{"formula": "lithium rhodium selenide LiRhSe2", "sg": "P-3m1", "xc": "HSE06 hybrid DFT", "calculated smallest direct gap [eV]": 1.583}
{"formula": "open-framework elemental silicon (Si24)", "case": "(010) biaxial strain, ε = +0.5%", "xc": "SevenNet-0 (machine-learned potential)", "volume [Å³/atom]": 22.1, "lab value": "unstrained Si (Fd-3m): volume = 20.02 Å³/atom (298 K, diffraction)"}
{"formula": "β1-Cu3Al", "sg": "Fm-3m", "case": "-1% biaxial strain in the (111) plane", "xc": "DFT (PBEsol)", "density of states within about 0.2 eV of the Fermi level [states/eV per atom]": 0.263, "mean Fermi velocity [10⁵ m/s]": 11.76, "energy relative to the unstrained cell [meV/atom]": 2.663, "mean in-plane stress, positive in tension [GPa]": -3.650}
{"formula": "B5P3AsSb", "sg": "R3m", "case": "[1-100]–[0001] shear strain: +1.8%", "xc": "r2SCAN meta-GGA", "remark": "without LO-TO splitting", "top optical phonon [cm-1]": 809}
{"formula": "Zr2AgAl intermetallic", "sg": "Pmm2", "xc": "HSE06 hybrid DFT", "density of states within about 0.2 eV of the Fermi level [states/eV per atom]": 0.503, "mean Fermi velocity [10⁵ m/s]": 4.481}
{"formula": "LiZrCu4 intermetallic", "sg": "F-43m", "xc": "WC", "energy of formation [eV/atom]": -0.11}
{"formula": "Mo8CuAg intermetallic", "sg": "P-1", "xc": "PET-OMAD-S (machine-learned potential)", "transverse speed of sound in a polycrystal [km/s]": 2.642, "elastic Debye temperature [K]": 357.6}
{"formula": "magnesium copper phosphide MgCuP", "sg": "P4/nmm", "xc": "r²SCANh", "calculated smallest direct gap [eV]": 1.479}